Q: What does DFT-r2SCAN give for orthorhombic trinickel phosphide in Cmcm?
A: The highest phonon frequency ω_max is 448 1/cm, the phonon band center is 237 1/cm, the Debye temperature from the first moment of the phonon density of states is 454 K, the largest phonon band gap is 34 1/cm, the zero-point energy is 44.0 meV/atom and the specific heat capacity at constant volume c_V (T = 298 K) is 0.427 kJ/(kg K).

Task: estimate the DFT-r2SCAN result for trigonal zinc manganese sulfide ZnMnS2 in P3m1.
Answer: highest phonon frequency ω_max 344 1/cm, phonon band center 207 1/cm, Debye temperature from the first moment of the phonon density of states 397 K, largest phonon band gap 58 1/cm, zero-point energy 38.5 meV/atom and specific heat capacity at constant volume c_V (T = 298 K) 0.490 kJ/(kg K)

Q: What does r2SCAN + SOC give for chalcopyrite AIS (remark: The undoped crystal's own electrons and holes change the coefficient by 10 μV/K or more up to 10¹⁸ per cm³ at 900 K, and the second set's often at heavier doping and lower temperature too. Those values hang on the gap, and on giving electrons and holes the same relaxation time. r2SCAN usually makes a gap too narrow. HSE06 gives these bands a gap of 1.48 eV)?
A: The intrinsic conductivity per unit relaxation time (σ/τ) at T = 600 K is 0.0016 ×10¹⁸ per Ω m s and the intrinsic conductivity per unit relaxation time (σ/τ) at T = 900 K is 0.045 ×10¹⁸ per Ω m s.

Task: estimate the r2SCAN+rVV10 result for rhombohedral Sb2Se2S in R3m (remark: without LO-TO splitting).
Answer: ω_max(Γ) 256 1/cm

Q: What does r2SCAN+rVV10 give for monoclinic CaHAsO4·2H2O in Cc?
A: The average volume per atom is 9.7 A^3/atom.
Measurements on CaHAsO4·2H2O (Cc) find a volume of 10.11 Å³/atom (diffraction).

Task: estimate the r2SCAN + SOC result for electron carriers in monoclinic scandium tantalate in P21/c.
Answer: 900 K Seebeck coefficient when doped to 1e+18 carriers per cubic centimeter -665 μV/K, 900 K Seebeck coefficient when doped to 1e+19 carriers per cubic centimeter -467 μV/K, 900 K Seebeck coefficient when doped to 1e+20 carriers per cubic centimeter -272 μV/K and 900 K Seebeck coefficient when doped to 1e+21 carriers per cubic centimeter -95 μV/K

Task: estimate the DFT-r2SCAN result for α-RuP4 in P21/c (at 600 K).
Answer: a-axis κ_ph within one 100 nm crystallite 6.4 W/(m·K), b-axis κ_ph within one 100 nm crystallite 6.4 W/(m·K) and phonon thermal conductivity in the c direction inside one 100 nm grain 7.4 W/(m·K)

Q: What does r2SCAN + SOC give for holes in Zr2Ru3Sb2 in R3m (remark: The undoped crystal's own electrons and holes change the coefficient by 10 μV/K or more up to 10¹⁸ per cm³ at 600 K and up to 10¹⁹ at 900 K, and the second set's often at heavier doping and lower temperature too. Those values hang on the gap, and on giving electrons and holes the same relaxation time. HSE06 gives these bands a gap of 1.15 eV)?
A: The 900 K Seebeck coefficient when doped to 1e+18 carriers per cubic centimeter is 374 μV/K, the 900 K Seebeck coefficient when doped to 1e+19 carriers per cubic centimeter is 389 μV/K, the 900 K Seebeck coefficient when doped to 1e+20 carriers per cubic centimeter is 250 μV/K and the 900 K Seebeck coefficient when doped to 1e+21 carriers per cubic centimeter is 100 μV/K.

Task: estimate the r2SCAN+rVV10 result for monoclinic thallium lead chloride TlPb2Cl5 in P21/c.
Answer: mean Tl on-site force constant 23 N/m, mean Pb on-site force constant 59 N/m and mean Cl on-site force constant 43 N/m

Task: estimate the r2SCAN and HSE06 result for monoclinic copper tungsten oxide Cu2WO5 in C2/m.
Answer: clamped-ion dielectric permittivity ε(∞) 3.81, ε_ion 4.26, RI 1.95, birefringence δ 0.134, sub-bandgap reflectance 0.104 and α_el 12.4 Å³ per formula unit

Q: What does DFT-r2SCAN give for cubic barium fluoride?
A: The frequency-pressure slope of the highest phonon mode is 6.5 cm-1/GPa, the γ_i of the highest-frequency mode is 1.65, the minimum mode Grüneisen parameter for frequencies at or above 50 cm-1 is 1.65 and the bulk modulus of elasticity is 61 GPa.
Experiment gives it a bulk modulus of 57 GPa.

Q: What does r2SCAN+U give for monoclinic lanthanum nickel oxide La2Ni2O5 in C2/c?
A: The root-mean-square displacement of La along one axis at 298 K is 0.080 Å, the root-mean-square displacement of Ni along one axis at 298 K is 0.070 Å and the root-mean-square displacement of O along one axis at 298 K is 0.095 Å.

Q: What does r2SCAN+rVV10 and r2SCAN give for Ag2CdSnS4 in I-42m?
A: The largest longitudinal piezoelectric stress constant is 0.39 C m⁻², the maximum longitudinal piezoelectric strain coefficient is 10.8 pC/N, the largest shear piezoelectric strain coefficient is 21.4 pC/N, the absolute hydrostatic piezoelectric constant d_h is 0.0 pC/N, the maximum longitudinal piezoelectric voltage coefficient g_33* is 116 mV m/N and the largest squared thickness coupling factor is 1.9 %.

Q: What does DFT-r2SCAN give for tetragonal potassium copper oxide KCuO in I4/mmm?
A: The vibrational Helmholtz free energy at 50 K is 44 meV/atom, the vibrational Helmholtz free energy at 100 K is 40 meV/atom, the vibrational Helmholtz free energy at 200 K is 23 meV/atom, the vibrational Helmholtz free energy at 298 K is -4 meV/atom, the vibrational Helmholtz free energy at 600 K is -127 meV/atom and the vibrational Helmholtz free energy at 1000 K is -346 meV/atom.

Q: What does DFT-r2SCAN give for tetragonal MgTiNi2Bi2 intermetallic in I-42d (remark: signs depend on the cell's orientation)?
A: The piezoelectric strain tensor component d14 is -5.3 pC/N and the piezoelectric strain tensor component d36 is -4.9 pC/N.

Task: estimate the HSE06 + SOC result for hole carriers in monoclinic hafnium titanate in P2/c.
Answer: 900 K Seebeck coefficient when doped to 1e+18 carriers per cubic centimeter 861 μV/K, 900 K Seebeck coefficient when doped to 1e+19 carriers per cubic centimeter 663 μV/K, 900 K Seebeck coefficient when doped to 1e+20 carriers per cubic centimeter 466 μV/K and 900 K Seebeck coefficient when doped to 1e+21 carriers per cubic centimeter 275 μV/K